hafnium zirconate (HfZrO₄) (Pc, no. 7), oxygen–oxygen defect pair (Oᵢ–Oᵢ), polar orthorhombic phase, Hf and Zr in alternate (001) planes, charge -1, spin 1/2, about C1 symmetry, nucleus: O with 1 Zr at 2.06 Å and 2 Hf at 2.07 to 2.18 Å, 2.55 Å from the atom with the most spin; r2SCAN on HSE06 geometries (remark: this charge is never the stable one); ¹⁷O NQCC 1.59 MHz; net spin within the atom's Voronoi cell 0.030 electrons
amorphous Al2O3 with 7.2 OH per nm², C atom (bonded to 3 H and C) of intact adsorbed HNEtMe, coverage 0.90 per nm²; HSE06 ΔSCF on r2SCAN+rVV10 geometries (remark: not checked against measurements; one small patch, and a learned potential made the glass; the surface is metastable, as it has a lower form); core-level C 1s binding-energy shift (relative to C bonded to 3 H and C in gaseous HNEtMe) 0.06 eV
YPb₃ (Pm3̄m, no. 221); PBEsol; lattice parameter a 4.808 Å; vs experiment: a = 4.823 Å (diffraction)
Ir on W's site in amorphous W2C, mean over sites; r2SCAN (remark: not checked against measurements; a learned potential made the glass; sites were chosen for an easy hop of the host's atom); vacancy binding energy, Eb, with a neighbouring W vacancy (positive if attractive) -0.17 eV; hopping barrier to a neighbouring vacant W site 0.53 eV; vacancy-hop activation energy relative to W self-diffusion (migration barrier difference minus binding energy) -0.14 eV
(O₂)_i in low-density a-InGaZnO₄ (ρ = 4.75 g cm⁻³), charge -1, as a superoxide ion, with O bonded to In at 2.37 Å, and O bonded to Zn at 1.98 Å; r2SCAN (remark: a learned potential made the glass; in a larger cell the conduction band may take its electrons); O–O bond length 1.329 Å; highest harmonic vibrational frequency of the defect atoms (host fixed) 1177 cm-1; ⟨q_Bader⟩ of those O atoms -0.37 e
gas-phase reaction V(NtBu)Et3 → V(NtBu)HEt2 + C2H4; ωB97M(2)//PBE0-D3(BJ) (remark: not checked against measurements); enthalpy of reaction at 298 K 113.3 kJ mol⁻¹
Cu(H₂O)₄+ + C₆H₄NO₂- = Cu(C₆H₄NO₂)(H₂O) + 3 H₂O (in aqueous solution), ligand, in any protonation state: picolinate; PBE0-D3(BJ)/SMD//B3LYP-D4 with no outer waters (remark: the same calculation in ωB97M-V/SMD missed its lab check; the method's mean absolute error on like measurements is 8.8 log units; a structure keeps a stray imaginary mode); log10 of the stability constant at 25 °C 12.6
a-In-Ga-O (cation ratio In:Ga = 3:1), O atom (neighbours Ga at 1.90 Å (which has 3 O), Ga at 2.14 Å (4 O), In at 2.19 Å (6 O), In at 2.37 Å (6 O); 2.61 Å from the defect) at an O vacancy (charge 0; the missing O was bonded to 1 In and 2 Ga; nearest metals Ga at 1.6 Å, Ga at 1.9 Å, In at 2.0 Å, Ga at 3.2 Å and In at 3.2 Å); HSE06 on r2SCAN geometries (remark: such values missed their lab check; a learned potential made the glass); ¹⁷O NMR quadrupolar coupling parameter C_Q -2.65 MHz; EFG asymmetry parameter η 0.18
HfCl₃⁻ + CF₃ channel of dissociative attachment to Hf(CF₃)Cl₃ in the gas phase; B2GP-PLYP-D3(BJ)//ωB97X-D3(BJ) (remark: not checked against measurements); thermochemical onset at 0 K 1.81 eV
amorphous mixed oxide of indium, gallium and zinc in the atomic proportions 1:4:1, O atom (neighbours Ga at 1.81 Å (which has 4 O), Ga at 1.85 Å (4 O), Zn at 1.99 Å (5 O)), non-defective cell, melt-quench realization 1; HSE06 ΔSCF on r2SCAN geometries (remark: not checked against measurements; a learned potential made the glass); ΔEB(O 1s) with respect to the pristine-film O average 0.51 eV
Sb-for-Si substitution at the (101) twin interface in MnP-type NiSi, site of lowest segregation energy, one solute atom per 1.01 nm²; r2SCAN; nearest Ni neighbor distance of the Sb solute 2.39 Å; nearest Si neighbor distance of the Sb solute 2.87 Å; atoms-in-molecules (AIM) charge of the Sb solute atom 0.42 e; volume of the Voronoi polyhedron around the Sb solute 15.3 Å³
NH₃ adsorbed on the N/Ti-terminated TiN(100) surface; rev-vdW-DF2 (remark: this method missed its lab check); adsorption energy E_ads (negative = bound) -0.86 eV